Co1 Mo2 Ta3 (P4/mmm)
functional: r²SCAN
formation energy per atom: -0.12 eV atom⁻¹

Ag1 Cu1 In1 Sc1 (F4̄3m), +2% biaxial strain in the (001) plane
functional: HSE
lowest optical phonon frequency at Γ (imaginary shown as negative): 101.2 cm-1

Cr1 Mo3 Ru2 (R3̄m), +2.4% biaxial strain in the (11-20) plane, other dimensions held
functional: MACE-MPA-0 (machine-learned potential)
remark: without LO-TO splitting
ω_max(Γ): 186 cm-1

O2 Se1 (Aea2)
functional: rVV10
remark: without LO-TO splitting
ω_max(Γ): 831 cm-1

Ag1 Rb1 Se1 (P4/nmm)
functional: r²SCAN
highest zone-center phonon frequency of the computed cell: 138.9 cm-1

Co1 Ga3 Ni2 (P4/mmm), at 8 GPa
functional: GGA-PBEsol
average volume per atom: 11.3 Å^3/atom

Ca1 Mg1 Te2 (R3̄m), -3.6% biaxial strain in the (0001) plane
functional: GGA-PBEsol
theoretical direct gap E_g,dir: 2.117 eV

Al1 B1 N2 (Cm), -0.75% biaxial strain in the (001) plane
functional: DSH
theoretical bandgap energy: 4.90 eV

Pd1 Pt1 Ru2 (P4/mmm)
functional: HSE
formation energy per atom: 0.23 eV atom⁻¹

Ba1 O1 Te1 Zn1 (P3m1)
functional: PET-MAD-S 1.6 (machine-learned potential)
remark: without LO-TO splitting
ω_max(Γ): 517 cm-1

PtNiAl2 (I-4m2)
functional: SevenNet-l3i5 (machine-learned potential)
lowest optical phonon frequency at Γ (imaginary shown as negative): 107.8 cm-1

Al2 Ge1 P2 Si1 (Cm)
functional: r²SCAN
average volume per atom: 21.0 Å^3/atom

InGaAl2Sb4 (P-4m2)
functional: PET-OMAD-S (machine-learned potential)
average volume per atom: 30.3 Å^3/atom

Al2 Ga2 S1 Se4 Te1 (Pm)
functional: DD-r2SCANH
theoretical bandgap energy: 1.65 eV

Au1 Sb1 Te1 (C2/c)
functional: GGA-PBEsol
remark: doubtful: two programs disagree under PBEsol
average volume per atom: 25.8 Å^3/atom

Mn2 P2 Sr1 (P3̄m1)
functional: r²SCAN
remark: doubtful: it relaxed to a cell whose proportions differ from the given one's by over 8%
net magnetic moment μ: 1.96 Bohr magnetons per atom

LuAlNb2O8 (Cm)
functional: r2SCAN+D3(BJ)
remark: doubtful: it includes the strain energy of another functional's geometry
mixing enthalpy with respect to C2/m AlNbO₄ and C2/m LuNbO₄: 70.62 meV per atom

Ba2 Ge1 Li3 (R3̄m), on the lattice of Ba2Mg3Ge
functional: PET-MAD-S 1.6 (machine-learned potential)
remark: without LO-TO splitting
ω_max(Γ): 298 cm-1

Ca2InSbO6 (C2/m), -1.6% biaxial strain in the (100) plane
functional: MACE-MPA-0 (machine-learned potential)
average volume per atom: 12.9 Å^3/atom

CdTiTeO6 (P312)
functional: GGA-PBEsol
lowest optical phonon frequency at Γ (imaginary shown as negative): 78.99 cm-1
relative permittivity ε_r (electronic contribution, averaged over directions): 5.001
zero-frequency electronic refractive index (directional average): 2.236
signed birefringence (n_ε − n_ω): -0.331

YInS2 (R-3m), on the lattice of YInSe2
functional: r²SCAN
mean NN distance: 2.950 Å
S-site bond length averaged over the 6 nearest neighbours: 3.091 Å

Ti2ZnSn (I4/mmm)
functional: HSE
bulk elastic modulus: 118 GPa

ZnGeO₃ ilmenite
functional: r2SCAN-L
average volume per atom: 10.0 Å^3/atom

Co1 Rh1 Ta1 (P6₃/mmc), -1.5% biaxial strain in the (0001) plane
functional: PBEsol+SOC
density of electronic states g(E) within roughly 0.2 eV on either side of the Fermi level: 0.866 states/eV per atom

ScPb (Cmcm)
functional: DFT-LDA
remark: without LO-TO splitting
ω_max(Γ): 215 cm-1

As4 Co1 Ni1 W2 (P3̄m1)
functional: SevenNet-l3i5 (machine-learned potential)
lowest optical phonon frequency at Γ (imaginary shown as negative): 71.21 cm-1

Ge1 Ti1 (Pnma)
functional: PET-MAD-S 1.6 (machine-learned potential)
remark: without LO-TO splitting
ω_max(Γ): 287 cm-1

F2 O1 Se1 (P1), at 2 GPa
functional: DFT-LDA
lowest optical phonon frequency at Γ (imaginary shown as negative): 158.3 cm-1

Al2 Lu3 O2 Y3 (Fmmm)
functional: r2SCAN+rVV10
density of electronic states g(E) within roughly 0.4 eV on either side of the Fermi level: 0.563 states/eV per atom

Ag1 Mo1 Ta1 W1 (Pmmm)
functional: GGA-PBEsol
density of electronic states g(E) within roughly 0.2 eV on either side of the Fermi level: 0.789 states/eV per atom
mean Fermi velocity ⟨v_F⟩: 4.268 10⁵ m/s
G_VRH: 61.15 GPa
VRH Young's modulus: 168.8 GPa
ħω_p (directional average): 5.362 eV
direction-averaged ρλ: 8.330 10⁻¹⁶ Ω m²

Al2 Ca1 Si2 (P4/nmm)
functional: r2SCAN+SOC
average volume per atom: 19.9 Å^3/atom
measured: Al2 Ca1 Si2 (P-3m1): volume = 21.11 Å³/atom (diffraction)

O2 Si1 (C222₁)
functional: PBEsol0
theoretical bandgap energy: 8.23 eV
measured: O2 Si1 (phase not stated): band gap = 9.0 eV (indirect)